| Crystal | Space group | System | Functional | Remark | Result | observed |
|---|---|---|---|---|---|---|
| tetragonal LaMnPb | P4/nmm | - | PBEsol | not the ground state | volume 26 Å³ per atom | - |
| tetragonal CdHg4Se2Te3 | I-4m2 | - | LDA | - | volume 30 Å³ per atom | - |
| La2Co4B2SiGe | Amm2 | - | rev-vdW-DF2 | doubtful: it includes the strain energy of another functional's geometry | energy of mixing from LaCo2BGe and LaCo2BSi in the I4mm structure 1.813 meV/atom | - |
| CaBe2P2 | P-3m1 | - | GLLB-SC | - | calculated band gap 1.6 eV | - |
| monoclinic Ti2MoAl2 | C2/m | - | HSE06 | - | lowest optical phonon at the zone centre (negative if imaginary) 166.5 cm⁻¹ | - |
| wurtzite GaP | P63mc | -2.25% biaxial strain in the (11-20) plane | LDA | - | calculated band gap 0.8 eV | GaP (P63mc): band gap = 2.19 eV (nanostructure, film, 10 K, photoluminescence excitation) |
| monoclinic KMgCuS2 | P2/c | - | HSE06 | - | calculated band gap 3.7 eV | - |
| trigonal AlSiTe3 | P-31m | - | HSE06 | - | calculated smallest direct gap 1.873 eV | - |
| orthorhombic MgSiN2 | Pna21 | -1.2% uniaxial strain along [100] | PBEsol | - | volume 11 Å³ per atom | - |
| Pb2Ge2SeTe3 | R-3m | - | HSE06 | doubtful: it includes the strain energy of another functional's geometry | formation energy -0.2 eV per atom | - |
| tetragonal NaCd2GaO4 | I-42m | - | MACE-MPA-0 (machine-learned potential) | without LO-TO splitting | highest zone-center phonon frequency 589 cm⁻¹ | - |
| orthorhombic Nb2CSi | Pmm2 | - | HSE06 | without LO-TO splitting | highest zone-center phonon frequency 620 cm⁻¹ | - |
| Ag5Al | P4/mmm | at 6 GPa | r2SCAN+SOC | - | density of states within about 0.2 eV of the Fermi level 0.265 states/eV per atom | - |
| HfTiBS | P-3m1 | - | r2SCAN+SOC | - | volume 15 Å³ per atom | - |
| orthorhombic Mg2CdSe2Te | Cmc21 | - | r2SCAN+D3(BJ) | - | mean electron effective mass 0.19 electron masses | - |
| monoclinic FrRbKH3 | C2/m | - | PBEsol | - | transverse speed of sound in a polycrystal 1.560 km/s; elastic Debye temperature 171.7 K; hole mass (harmonic mean over directions) 0.724 m_e | - |
| rhombohedral ordered Cd0.6Hg0.4Se | R3m | +1% biaxial strain in the (10-10) plane | PBEsol | without LO-TO splitting | highest zone-center phonon frequency 186 cm⁻¹ | - |
| trigonal Bi3Sb2Te | P-3m1 | - | LDA | - | density of states within about 0.2 eV of the Fermi level 0.564 states/eV per atom | - |
| tetragonal NaO4Cl | I-42m | - | LDA | - | formation energy -0.9 eV per atom | NaO4Cl (Cmcm): formation enthalpy = -383.3 kJ/mol (298 K) |
| PdSeO4 | C2/c | +3.6% uniaxial strain along [100] | PBEsol | without LO-TO splitting | highest zone-center phonon frequency 800 cm⁻¹ | - |
| tetragonal B2NP | P-4m2 | -1% biaxial strain in the (001) plane | PBEsol | - | lowest optical phonon at the zone centre (negative if imaginary) 402.1 cm⁻¹; mean lattice thermal conductivity at 300 K 156.1 W/(m K); lattice thermal conductivity across the c axis at 300 K 156.6 W/(m K); lattice thermal conductivity along the c axis at 300 K 155.2 W/(m K); mean lattice thermal conductivity at 300 K with a single isotope of each element 166.2 W/(m K) | - |
| trigonal In2Ga2As3Sb | P3m1 | - | r2SCAN | - | volume 27 Å³ per atom | - |
| monoclinic La3Y2Si2O12 | C2/m | - | HSEsol | - | volume 13 Å³ per atom | - |
| tetragonal VPt | P4/mmm | +1.5% biaxial strain in the (100) plane | MEAM (force field) | - | lowest optical phonon at the zone centre (negative if imaginary) 165.7 cm⁻¹ | - |